Calculated properties

Formula & Space group & Case & Method & Remark & Result & expt. \\
\hline
LiAuZn₂ & Fm3̄m & wavelength: 633, thickness: 10 & DFT-r2SCAN & - & CIELAB red–green component 3; b* 21; CIE 1976 a,b chroma 22; solar absorptance of a flat surface 20 %; T_vis (10 nm film) 45 %; width of the hyperbolic energy window 0.00 eV & - \\
lanthanum borate & Pnma & - & r2SCAN+rVV10 & - & cell volume per atom 12 Å³/atom & volume = 12.39 Å³/atom (296 K, diffraction) \\
TlNbOCl₄ & C2 & - & DFT-HSE06 & - & calculated bandgap energy 2.6 eV & - \\
Cs3PO4 & R3m & - & DFT-PBEsol & - & magnetic moment per atom 0.0 μB per atom & - \\
MgRh₂Ga & Fm3̄m & - & DFT-PBEsol & - & line resistivity at 8 nm linewidth and 300 K (square cross-section) 17.9 micro-ohm cm & - \\
sodium peroxide & P6̄2m & - & DFT-HSE06 & - & calculated minimum direct band gap 4.41 eV & - \\
SrPdAg & Imm2 & - & PET-OMAD & - & MLIP-predicted thermal pressure coefficient αK_T at 300 K 3.62 MPa/K & - \\
TmAg₂AsS₄ & C2 & - & r2SCAN+rVV10 & 4f levels left out & calculated bandgap energy 1.2 eV & - \\
Cs2SrCdBr6 & I4/m & - & DFT-HSE06 & - & calculated minimum direct band gap 4.57 eV & - \\
anatase-type zirconium dioxide & - & - & r2SCAN+rVV10 & - & cell volume per atom 14 Å³/atom & ZrO2 (P21/c): volume = 11.72 Å³/atom (diffraction) \\
FrAcHf₂O₆ & Pmn2₁ & - & DFT-r2SCAN & - & magnetic moment per atom 0.0 μB per atom & - \\
LuAgBi2 & P4/nmm & - & DFT-PBEsol & - & logarithmically averaged phonon energy ħω_log 7.5 meV; product λ⟨ω²⟩ of EPC constant and mean square phonon frequency 30 meV² & - \\